Calculated properties

Formula  Symmetry  System  Functional  Remark  Result  expt.
SrZrTi2O7  C2  -  DFT-r2SCAN  -  hole mass (harmonic mean over directions) 3.193 m_e  -
EuS2  P21/c, No. 14  -  DFT-PBEsol  -  net magnetic moment 2.1 μB per atom  -
As4S2TeSeCl4  Cm, No. 8  -  HSE06+D3  -  density 3.742 g/cm³; mean distance to the nearest neighbour 2.396 Å; lattice constant a 26.12 Å; lattice constant b 3.613 Å; lattice constant c 6.887 Å; β of the conventional cell 103.4 °  -
TaZr5SiC3  P3m1, No. 156  -  PET-OMat-S (machine-learned potential)  without LO-TO splitting  highest zone-center phonon frequency 580 cm⁻¹  -
α-GaAgO2  -  ε_[0001] = +1.6%, uniaxial  DFT-HSE06  -  mean transverse strain -0.322 %  -
RuKRb2F6  Fm-3m, No. 225  -  DFT-PBEsol  -  spin polarisation near the Fermi level -99.98 %; largest spin moment on one atom 0.814 μB  -
HgGa4As4Se  R3m  -  DFT-HSE06  -  computed band gap 1.0 eV  -
C54 TiGe2  Fddd, No. 70  +1% equibiaxial strain in (010)  DFT-r2SCAN  -  volume 16 Å³ per atom  unstrained TiGe2 (Fddd): volume = 15.97 Å³/atom (diffraction)